We ran r2SCAN+U on Co₃Fe₆Ga₃O₁₆ (R3m) and found that its volume is 10.7 Å³ per atom.

When ordered NpIn₂.₅Ga₀.₅ (Pbam) is calculated with r2SCAN, the volume is 24.4 Å³ per atom.

When Cs₂HgRhF₆ (Fm-3m) is calculated with r2SCAN, the density is 6.21 g/cm³, the cohesive energy is 3.44 eV/atom and the states at Fermi level is 0.27 per eV per atom.

We ran r2SCAN on Na₃OI (P6₃/mmc) and found that its density is 2.79 g/cm³, its energy above competing phases is 104 meV/atom and its cohesive energy is 2.79 eV/atom.

When Ac3HfAs5 (P63/m) is calculated with r2SCAN, the formation energy is -1.45 eV per atom.

We ran r2SCAN+rVV10 on BaAl₂Se₄ (I422) (gap: HSE06, wavelength: 589, thickness: 500) and found that its computed Kane energy of the transition across the least direct gap is 0.00 eV.

When K2AgP (Cmcm) is calculated with HSEsol, the computed band gap is 1.75 eV.

When Ni2O3(ClO4) (P-3) is calculated with r2SCAN, the formation energy is -0.47 eV per atom.

When Cs₄BaU₃O₁₂ (Im-3) is calculated with HSE06, the computed least direct gap is 3.99 eV.

When fluorite CdF₂ (Fm-3m) is calculated with PBE, the volume is 13.7 Å³ per atom. In experiments on CdF2 (Fm-3m), the volume is 13.03 Å³/atom (diffraction).

When ordered Rb₀.₂Li₀.₈Br (P2₁) is calculated with r2SCAN+rVV10, the volume is 27.8 Å³ per atom.

When K4PtSe5 (Pmm2) is calculated with HSE06, the computed least direct gap is 2.15 eV.